crystal & symmetry & system & functional & remark & result & lab value \\
\hline
Ba3SnTi2O9 & No. 123 & - & DFT-PBEsol & - & me* 0.61 m_e & - \\
Sr2PtSeO6 & No. 12 & - & DFT-PBE & doubtful: it includes the strain energy of another functional's geometry & ΔEf -1.51 eV per atom & - \\
ordered Ge0.125Si0.875C & No. 156 & - & DFT-PBEsol & - & direction-averaged hole mass mh (harmonic mean) 0.616 m_e & - \\
ruthenium (Ru) & - & +1.12% shear strain between [0001] and [1-100] & RPBE & - & computed energy gap 0.00 eV & unstrained Ru (P63/mmc): band gap 0 eV (a metal, no gap) \\
ordered GeS0.5Se1.5 & No. 5 & - & DFT-PBE & without LO-TO splitting & highest Γ-point phonon frequency 347 cm-1 & - \\
TaSi4C3Ge2 & No. 156 & at 0.5 GPa & rVV10 & - & volume 14.6 Å³/atom & - \\
Fe2OTe & - & sheet & DFT-PBEsol & doubtful: the cells may differ in a second way, such as a distortion that only some of them made, so their differences needn't come from the stated change & net magnetic moment μ 1.42 Bohr magnetons per atom & - \\
Sc6AlN7 & No. 166 & - & optB86b-vdW & doubtful: it includes the strain energy of another functional's geometry & ΔEf -2.03 eV per atom & - \\
O3-sodium cobalt oxide & No. 166 & at 10 GPa & SCAN & - & computed Eg (direct) 2.427 eV & - \\
Ni3Al2 & P4/mmm & - & DFT-PBEsol & - & net magnetic moment μ 0.02 Bohr magnetons per atom & - \\
silver aluminium sulfide (AgAlS2) & No. 156 & - & GW (G0W0@PBE) & - & computed energy gap 2.82 eV & AgAlS2 (chalcopyrite, I-42d): band gap 3.13 eV \\
Sn3SSe2 & Immm & - & rev-vdW-DF2 & - & min. optical phonon freq. at Γ (imag. as negative) -58.84 cm-1 & - \\
A-type Y2O3 & P-3m1 & - & r2SCANh & - & computed energy gap 5.59 eV & Y2O3 (Ia-3): band gap 5.7 eV \\
YSc5N6 & No. 12 & - & DFT-PBE & - & volume 12.1 Å³/atom & - \\
alpha-gallium arsenate & No. 152 & +1% biaxial strain in the (0001) plane & DFT-PBE & - & lattice strain Δd/d0 of the (0001) planes -0.537 % & - \\
TiMoRu2 & P4/mmm & - & DFT-PBE & - & volume 14.8 Å³/atom & - \\
TiC & P63mc & - & DFT-PBEsol & doubtful: the cell is unstable against strain in DFT & stiffness matrix element C11 187.9 GPa; stiffness matrix element C12 236.7 GPa; stiffness matrix element C13 81.86 GPa; stiffness matrix element C33 340.3 GPa; stiffness matrix element C44 89.52 GPa & - \\
lithium hexachloroniobate (LiNbCl6) & No. 148 & -1.6% uniaxial strain along [0001] & PET-OMat-S (machine-learned potential) & - & volume 25.7 Å³/atom & - \\
silica (SiO2) & No. 20 & -1.5% biaxial strain in the (100) plane & DFT-PBEsol & - & elastic strain energy 2.450 meV per atom; average in-plane stress (tensile positive) -1.272 GPa & - \\
zirconium ditelluride (ZrTe2) & - & sheet & WC & - & computed energy gap 0.00 eV & - \\
ordered Mg0.25Cd0.25Zn0.5O & No. 156 & - & WC & - & direction-averaged hole mass mh (harmonic mean) 0.511 m_e & - \\
tin disulfide (SnS2) & - & sheet & DFT-PBEsol & - & computed energy gap 1.56 eV & - \\
tungsten(VI) oxide (WO3) & No. 113 & - & PET-MAD-S 1.6 (machine-learned potential) & without LO-TO splitting & highest Γ-point phonon frequency 1031 cm-1 & - \\
hcp silver & - & +1.2% biaxial strain in the (10-10) plane & EAM (force field) & without LO-TO splitting & highest Γ-point phonon frequency 161 cm-1 & - \\
Sc4O4TeSe & No. 65 & - & DFT-r2SCAN & - & volume 15.6 Å³/atom & - \\
InTe & - & sheet, -1% biaxial strain in its plane & HSE03 & - & electron affinity (EA) 3.75 eV & - \\
SnGe2SiO8 & Cmmm & -0.5% uniaxial strain along [100] & MACE-MPA-0 (machine-learned potential) & - & elastic strain energy 0.304 meV per atom; tension-positive uniaxial stress -1.964 GPa & - \\
NbWS3Se & No. 12 & - & PBE+D3(BJ) & - & unit-cell edge length a 24.94 angstrom; lattice parameter b 3.259 angstrom; unit-cell edge length c 5.648 angstrom; density ρ 6.699 g cm⁻³; average nearest-neighbor distance 2.441 angstrom; conventional unit-cell parameter β 102.7 ° & - \\
rutile vanadium dioxide & - & spins alternating (001) planes & DFT-PBE & - & net magnetic moment μ 0.00 Bohr magnetons per atom & - \\
B2 NiAl & Pm-3m & - & PET-OMat-S (machine-learned potential) & without LO-TO splitting & highest Γ-point phonon frequency 293 cm-1 & - \\
ordered Ba0.5Sr0.5TiO3 & No. 123 & -3% biaxial strain in the (110) plane, other dimensions held & PET-MAD-S 1.6 (machine-learned potential) & - & elastic strain energy 31.69 meV per atom; average in-plane stress (tensile positive) -14.74 GPa & - \\
CaMgMn & No. 62 & - & DFT-PBE & - & ΔEf 0.30 eV per atom & - \\